First-principles data

Task: estimate the G0W0 from HSE06 result for the rubidium lithium niobium sulfide Rb2LiNbS4 in Fddd (start: HSE06).
Answer: lowest direct HSE06+G0W0 bandgap 4.41 eV and minimum direct gap minus fundamental gap (G0W0 on HSE06) 0.00 eV

Q: What does r2SCAN give for GeNb2Te4 in P21/c?
A: The E_form is -0.55 eV per atom.

Q: What does PBE give for LuIrSn in P-62m?
A: The total magnetic moment per atom is 0.00 μB per atom.

Q: What does r²SCAN+U+rVV10 give for Cu2CoI4 in P-42m?
A: The E_form is -0.22 eV per atom.

Task: estimate the r²SCAN+U result for lanthanum titanium trioxide (LaTiO3) in R-3c.
Answer: shear modulus 69 GPa and Young's modulus 184 GPa

Q: What does HSE06 give for Be2SiO4 in R-3?
A: The calculated VBM–CBM gap is 7.89 eV.
When it is measured, the band gap is 8.5 eV (single crystal, 300 K, estimate from VUV reflection and luminescence excitation spectra).

Q: What does PBE give for Cr2CN in P-6m2?
A: The shear modulus is 265 GPa and the Young's modulus is 636 GPa.

Task: estimate the r2SCAN result for TiTa2Co4RuB2 in P4/mbm.
Answer: density 10.93 g/cm^3, cohesive energy of the solid 6.24 eV per atom and density of states at the Fermi level 0.422 per eV per atom

Q: What does r²SCAN+U give for the cesium iron oxide CsFeO4 in P-1 (remark: the magnetic order is undecided)?
A: The total magnetic moment per atom is 0.00 μB per atom.

Task: estimate the r²SCAN+U result for cobalt metaborate (CoB2O4) in Pc.
Answer: E_form -2.26 eV per atom

Q: What does optB86b-vdW give for TlF in P213?
A: The E_form is -1.77 eV per atom.
Experimentally, TlF (Pbcm) has a formation enthalpy of -325 kJ/mol (298 K).

Task: estimate the PBE result for NiAs-type manganese monoselenide.
Answer: maximum magnetic moment on an individual atom 4.07 Bohr magnetons, magnetization 0.00 T and energy change from FM to the most stable non-FM ordering -148.3 meV per magnetic atom

Task: estimate the r2SCAN result for B8Se12S3I6 in P21/m.
Answer: electronic part of the relative permittivity (εel) 5.08

Q: What does r2SCAN give for the potassium silver oxide KAgO in P42/mmc?
A: The total magnetic moment per atom is 0.00 μB per atom.

Task: estimate the HSE06 result for ordered Cs0.2Li0.8Cl in P-4m2.
Answer: calculated smallest valence-to-conduction band separation at the same k-point 6.99 eV

Task: estimate the PBE result for Li7Rh2Ga intermetallic in Imma.
Answer: total magnetic moment per atom 0.00 μB per atom

Q: What does PBE give for TiV3 in Fm-3m?
A: The mean atomic volume is 14.3 Å³/atom.

Q: What does HSE06 give for ordered Rb0.5Na2.5As in P-3m1?
A: The calculated VBM–CBM gap is 0.31 eV.

Task: estimate the r2SCAN result for the silver strontium oxide Ag2SrO2 in I41/amd.
Answer: density 6.68 g/cm^3 and cohesive energy of the solid 3.92 eV per atom

Q: What does r2SCAN give for diiron trioxide (Fe2O3) in Cm?
A: The calculated VBM–CBM gap is 0.85 eV.
In experiments on Fe2O3 (α), the band gap is 2.2 eV (n-type).

Task: estimate the PBE result for the zirconium iridium aluminum boride Zr2Ir5AlB2 in P4/mbm.
Answer: total magnetic moment per atom 0.00 μB per atom

Task: estimate the r²SCAN+rVV10 result for Cs5SeI3 in P4/mmm.
Answer: density 4.30 g/cm^3, E_compound − E_competing phases 73 meV atom⁻¹ and cohesive energy of the solid 2.79 eV per atom

Q: What does r2SCAN give for Y6OsCd2 in Immm?
A: The density is 6.25 g/cm^3, the E_compound − E_competing phases is 58 meV atom⁻¹, the cohesive energy of the solid is 4.12 eV per atom and the density of states at the Fermi level is 1.01 per eV per atom.

Q: What does r²SCAN+rVV10 give for MoRb3I3Br3 in P63?
A: The mean atomic volume is 49.5 Å³/atom.

Task: estimate the r2SCAN result for tulameenite (CuPt2Fe).
Answer: density 15.46 g/cm^3, E_compound − E_competing phases 22 meV atom⁻¹, cohesive energy of the solid 5.27 eV per atom and density of states at the Fermi level 0.28 per eV per atom
As measured, CuPt2Fe (P4/mmm) has a density of 14.9 g/cm³ (tulameenite).

Q: What does G0W0 with the Bethe-Salpeter equation (from r²SCAN) give for the zinc beryllium molybdenum nitride Zn2BeMoN4 in I-4?
A: The lowest zero-momentum exciton energy EX (G0W0/BSE) is 3.18 eV and the calculated Eb of the optical-gap exciton is 0.20 eV.

Task: estimate the PBE result for yttrium monochloride (YCl) in R-3m.
Answer: mean atomic volume 31.2 Å³/atom

Task: estimate the r²SCAN+rVV10 result for lead monoselenide (PbSe) in Cmcm.
Answer: E_form -0.63 eV per atom
When PbSe (Fm-3m) is measured, the formation enthalpy is -102.9 kJ/mol (298 K).

Q: What does r²SCAN+rVV10 give for Cu3Te2 in P4mm?
A: The mean atomic volume is 19.2 Å³/atom.

Q: What does r2SCAN give for Mn4FeBe7 intermetallic in P-3m1?
A: The mean atomic volume is 9.8 Å³/atom.

Q: What does r²SCAN+rVV10 give for PdRb2I5Br in Fmm2?
A: The calculated VBM–CBM gap is 0.28 eV.

Task: estimate the r2SCAN result for LiGe2N3 in Cc.
Answer: E_form -0.43 eV per atom